Formula & Space group & System & Theory & Average volume per atom [Å3/atom] & measured \\
\hline
GaAl7N8 & Cmmm & +1% biaxial strain in the (001) plane & r2SCAN & 8.5 & - \\
cristobalite-type AlO$_4$P & I-4, #82 & -3% biaxial strain in the (001) plane & r2SCAN & 14.7 & unstrained AlO4P (P3221): volume 12.88 Å³/atom (298 K, diffraction) \\
NiTi$_4$Zn & P4/mmm, #123 & - & SevenNet-l3i5 (machine-learned potential) & 15.5 & - \\
Ba$_2$In$_2$O$_5$ & P2$_1$/c, #14 & - & LDA & 21.8 & Ba2In2O5 (Ima2): volume 16.97 Å³/atom (diffraction) \\
Hg3ZnSe4 & R3m & -1% biaxial strain in the (11-20) plane & MACE-MPA-0 (machine-learned potential) & 28.8 & - \\
AuCuSc$_{10}$ & I4/mmm, #139 & - & r2SCAN & 23.1 & - \\
Mg2Cd2Zn2Te5Se & Pm & - & PET-OMat-S (machine-learned potential) & 32.2 & - \\
SnGe5C2 & Cmm2 & - & PBEsol & 18.0 & - \\
Rh$_2$TaZn & I4/mmm, #139 & - & SCAN+rVV10 & 14.2 & - \\
AlCo$_2$Ni & P4/mmm, #123 & -3% uniaxial strain along [110] & mBEEF & 11.0 & - \\
AgMgZn$_2$ & I-4m2, #119 & - & SOGGA11 & 17.6 & - \\
ordered Mg$_{0.6}$Hg$_{0.4}$Te & R3m, #160 & - & N12 & 33.9 & - \\